Simulation summary

* Bi2MgS4 in C2/m, monoclinic, (100) slab, Bi termination above S, from the bulk band edges: HSE06 CBM depth below vacuum 2.3 eV
* HoAl3(BO3)4 in R32, (01-12) surface, ending in O over HoBO (out of HoAlB2O2) and O, from the bulk band edges: r²SCAN (remark: 4f levels left out) CBM depth below vacuum 1.3 eV
* normal spinel magnesium gallium oxide, (110) slab, a half-occupied layer of O termination above a half-occupied layer of Ga, a half-occupied layer of O and MgGaO2, from the bulk band edges: HSE06 CBM depth below vacuum 3.1 eV
* C12H12Dy2N2O16 in P-1, triclinic, (10-1) slab, H (out of HO) termination above H (out of DyH), a half-occupied layer of O, H, O, a half-occupied layer of O, Dy (out of DyH), 2 C, O (out of HO) and H, from the bulk band edges: r²SCAN+rVV10 (remark: 4f levels left out) CBM depth below vacuum 3.5 eV
* La4MnOS6 in P6_3mc, hexagonal, (11-20) slab, S termination above LaS and La2MnOS2, from the bulk band edges: r²SCAN CBM depth below vacuum 4.0 eV
* scheelite-type thorium orthogermanate, (101) slab, O termination above Ge, from the bulk band edges: HSE06 CBM depth below vacuum 2.4 eV
* Cd2SeTe in R3m, rhombohedral, (11-20) slab, Cd2SeTe termination above Cd2SeTe, from the bulk band edges: HSE06 CBM depth below vacuum 4.7 eV
* O6SbScZn2 in R3, rhombohedral, (11-20) slab, 2 O termination above O, from the bulk band edges: HSE06 CBM depth below vacuum 3.8 eV
* O4SeTe in Cc, monoclinic, (100) slab, O termination above TeSeO2, from the bulk band edges: r²SCAN CBM depth below vacuum 3.8 eV
* beta-cuprous thiocyanate in P6_3mc, hexagonal, (11-20) slab, CuSCN termination above CuSCN, from the bulk band edges: HSE06 CBM depth below vacuum 2.3 eV
* rocksalt strontium monotelluride in Fm-3m, cubic, (110) slab, SrTe termination above SrTe, from the bulk band edges: HSE06 CBM depth below vacuum 2.5 eV; vs measured: SrTe (Fm-3m): electron affinity = 2.4 eV (temperature dependence of conductivity and thermionic emission)
* LaMoO4 in C2/c, (11-1) surface, ending in half a plane of O over Mo, O, O, La, O, O, La, O, O, Mo, 2 O and Mo, from the bulk band edges: r²SCAN+U CBM depth below vacuum 4.9 eV
* hexagonal cadmium(II) selenide, (11-20) slab, CdSe termination above CdSe, from the bulk band edges: HSE06 CBM depth below vacuum 4.7 eV; vs measured: CdSe (P63mc): electron affinity = 4.95 eV (approximate value)
* lanthanum(III) tungstate in C2/c, monoclinic, (11-1) slab, a half-occupied layer of O termination above O, O, WO, a half-occupied layer of O and La, from the bulk band edges: r²SCAN CBM depth below vacuum 4.5 eV
* CuAlGeSe4 in I-4, (110) surface, ending in half a plane of AlSe2 over Se, from the bulk band edges: r²SCAN CBM depth below vacuum 4.5 eV
* CN6Si4Y2 in P2_1/c, monoclinic, (001) slab, a half-occupied layer of N termination above N, from the bulk band edges: r²SCAN CBM depth below vacuum 1.8 eV
* SrAg2S2 in P-3m1, (10-12) surface, ending in S over Ag, from the bulk band edges: HSE06 CBM depth below vacuum 3.5 eV
* zirconium(IV) selenide in R-3m, rhombohedral, (0001) slab, Se termination above Zr, from the bulk band edges: HSE06 CBM depth below vacuum 5.2 eV; vs measured: ZrSe2 (P-3m1): electron affinity = 5.02 eV ((001) face, photoemission threshold minus known band gap)
* rocksalt terbium(III) nitride, (311) slab, a half-occupied layer of Tb termination above N, from the bulk band edges: r²SCAN (remark: 4f levels left out) CBM depth below vacuum 2.1 eV
* CdCl3H3O in Pnma, orthorhombic, (001) slab, H termination above O, from the bulk band edges: HSE06 CBM depth below vacuum 2.4 eV
* Cd4SSeTe2 in I-42m, tetragonal, (102) slab, Cd4SSeTe2 termination above Cd4SSeTe2, from the bulk band edges: r²SCAN+rVV10 CBM depth below vacuum 4.8 eV
* rubidium chlorochromate in P2_1/c, monoclinic, (001) slab, O termination above O, from the bulk band edges: HSE06 CBM depth below vacuum 4.1 eV
* α-O4TeV in P2_1/c, monoclinic, (001) slab, O termination above OTe, from the bulk band edges: HSE06 CBM depth below vacuum 3.9 eV
* calcium metagermanate perovskite in Pnma, orthorhombic, (100) slab, 2 O termination above Ca, from the bulk band edges: r²SCAN CBM depth below vacuum 4.3 eV